DFT results

compound; symmetry; case; functional; remark; calculated band gap [eV]; expt.
C4H4TlI3N2; P-1; -1.5% uniaxial strain parallel to [010]; GW (G0W0@r2SCAN); -; 3.91; -
HfSnSe4; P-3m1; +2% biaxial strain in the (0001) plane, other dimensions held; PBE0; -; 1.81; -
Hf6PdSn; P3; on the lattice of Ti6PdSn; HSEsol; -; 0.00; -
TiSnPtTe6; Cm; -3.6% biaxial strain in the (010) plane, other dimensions held; DFT-HSE06; -; 0.00; -
AuSbAs; P213; -; PBEsol+SOC; -; 0.00; -
Mn3Fe2Co2; R3m; -0.5% biaxial strain in the (0001) plane; DFT-r2SCAN; -; 0.00; -
PbGe3O8; C2/m; uniaxial strain ∥ [010]: +1.6%, transverse dimensions constant; HSE06@PBE; -; 1.80; -
lead sulfide; I4/mmm; -; DFT (LDA); -; 0.26; PbS (galena, Fm-3m): band gap 0.4 eV
Mn6S3SeTe2; Cm; on the lattice of Zn6S3SeTe2; DFT-HSE06; doubtful: the cells may differ in a second way, such as a distortion that only some of them made, so their differences needn't come from the stated change; 0.00; -
Al4SiC4; P63mc; 3 GPa; DFT-PBEsol; -; 1.02; Al4SiC4 (hexagonal wurtzite-type Al4SiC4, P63mc) at ambient pressure: band gap 2.5 eV (phase modulated spectroscopic ellipsometry)
SrIn2CdCl6; R3; -; DFT-HSE06; -; 4.44; -
Ca3Ag2Ga; P4/mmm; (100) in-plane biaxial strain of +2%, no out-of-plane cell relaxation; HISS; -; 0.00; -